First-principles data

CuBiSrS3 (Cmcm) by AM05 (remark: without LO-TO splitting) -> top optical phonon 275 cm-1
Ni9PtMn2 (P4/mmm) by DFT-PBE -> energy of formation -0.1 eV/atom
Ta2O5 (Pmmn), -0.75% biaxial strain in the (100) plane by rev-vdW-DF2 -> computed band gap 2.1 eV; vs experiment: unstrained Ta2O5 (phase not stated): band gap 3.9 eV
zinc-blende ZnS (F-43m) by PBE+D3 -> computed smallest direct gap 2.091 eV; vs experiment: band gap 3.66 eV (zincblende, 300 K)
Co3Ge2Se2 (R-3m), +2.4% uniaxial strain along [0001] by DFT-PBEsol -> density of states within about 0.2 eV of the Fermi level 0.675 states/eV per atom, energy relative to the unstrained cell 4.040 meV/atom, uniaxial stress, positive in tension 3.582 GPa
FeSe (P4/nmm) by rev-vdW-DF2 (remark: not the ground state; doubtful) -> volume 18 Å³/atom; vs experiment: volume 19.65 Å³/atom (293 K, diffraction)
SnPd2Ag (F-43m), on the lattice of AgCu2Sn by DFT-PBEsol -> mean distance to the nearest neighbour 2.717 Å, mean distance from the Pd site to its 8 nearest neighbours 2.717 Å
SnGeSiN4 (Pm), -0.5% uniaxial strain along [100] by PET-OMat-S+D3(BJ) (machine-learned potential) -> volume 13 Å³/atom
CdCsF3 (Pm-3m), on the lattice of CsMgF3 by DFT-r2SCAN -> computed band gap 4.6 eV
CaIn2 (P63/mmc), +1% biaxial strain in the (10-10) plane by DFT-PBEsol -> density of states within about 0.2 eV of the Fermi level 0.170 states/eV per atom, energy relative to the unstrained cell 1.309 meV/atom, mean in-plane stress, positive in tension 0.817 GPa
Ga2Bi2As3Br3, nanosheet by DFT (LDA) (remark: doubtful) -> ionization energy 5.7 eV
TlSe-type In0.5Ga0.5Te by SCAN -> computed band gap 0.0 eV